DFT results

Compound & Space group & System & Theory & Remark & Formation enthalpy [eV/atom] & experimental value \\
\hline
YCo$_{0.25}$Ge$_{0.75}$ & Cmcm, No. 63 & substitutionally disordered alloy & r²SCAN & - & -0.74 & - \\
Gd2Ti1.5Sn0.5O7 & Fd-3m & random alloy & r²SCAN & - & -3.39 & - \\
HfS$_{1.875}$Se$_{1.125}$ & P2$_1$/m, No. 11 & substitutionally disordered alloy & r2SCAN+rVV10 & - & -1.30 & - \\
AlP$_{0.891}$Sb$_{0.109}$ & F$\bar{4}$3m, No. 216 & substitutionally disordered alloy & r2SCAN+rVV10 & - & -0.65 & - \\
luzonite-type InGa$_3$As$_4$ & - & - & r2SCAN+rVV10 & - & -0.40 & - \\
Nb$_{0.762}$Mo$_{0.238}$Si$_2$ & P6$_2$22, No. 180 & substitutionally disordered alloy & r²SCAN & - & -0.51 & - \\
Ba$_{0.25}$Sr$_{0.75}$NbO$_3$ & Pm$\bar{3}$m, No. 221 & substitutionally disordered alloy & r²SCAN & - & -3.10 & - \\
orthorhombic Bi$_2$GeS$_4$ & Pnma, No. 62 & - & r2SCAN+rVV10 & - & -0.35 & - \\
Gd$_{0.25}$La$_{1.75}$O$_3$ & P$\bar{3}$m1, No. 164 & substitutionally disordered alloy & r²SCAN & - & -3.68 & - \\
rock-salt TiC & Fm-3m & - & r²SCAN & - & -0.98 & formation enthalpy -184 kJ/mol \\
monoclinic Tl$_2$HgBr$_2$Cl$_2$ & C2/m, No. 12 & - & r2SCAN+rVV10 & - & -0.90 & - \\
Ir0.492Au0.508 & Fm-3m & random alloy & r²SCAN & - & 0.35 & - \\
Cs2PbI3Br & I4mm & - & r2SCAN+rVV10 & - & -1.37 & - \\
Sc$_2$S$_{2.65}$Se$_{0.35}$ & Fddd, No. 70 & substitutionally disordered alloy & r²SCAN & - & -2.17 & - \\
PbS$_{0.889}$Se$_{0.111}$ & Fm$\bar{3}$m, No. 225 & substitutionally disordered alloy & r2SCAN+rVV10 & - & -0.67 & - \\
La1.3Bi0.7Sn2O7 & Fd-3m & random alloy & r²SCAN & The cell didn't keep the structure that is given, since the atoms of one kind of site moved 0.21 Å together, so its values are those of a distorted form & -2.40 & - \\
Fe0.75Co0.25Sn2 & I4/mcm & random alloy & r²SCAN & - & 0.13 & - \\
rhombohedral Zr$_3$Al$_4$C$_6$ & R$\bar{3}$m, No. 166 & - & r²SCAN & - & -0.58 & - \\
monoclinic Ca$_2$ICl$_3$ & C2/m, No. 12 & - & r2SCAN+rVV10 & - & -2.53 & - \\
orthorhombic Pt$_2$Te & Cmcm, No. 63 & - & r2SCAN+rVV10 & - & -0.16 & - \\
Ta$_3$B$_{1.5}$Ga$_{0.5}$ & P4/mbm, No. 127 & substitutionally disordered alloy & r²SCAN & - & -0.57 & - \\
Cu$_2$ZnSn$_{0.5}$Ge$_{0.5}$S$_4$ & I$\bar{4}$, No. 82 & substitutionally disordered alloy & r²SCAN & - & -0.57 & - \\
TaRu$_{0.25}$Fe$_{0.75}$P & Pnma, No. 62 & substitutionally disordered alloy & r²SCAN & - & -0.75 & - \\
monoclinic PbInBr$_3$ & P2$_1$/m, No. 11 & - & r2SCAN+rVV10 & - & -0.89 & - \\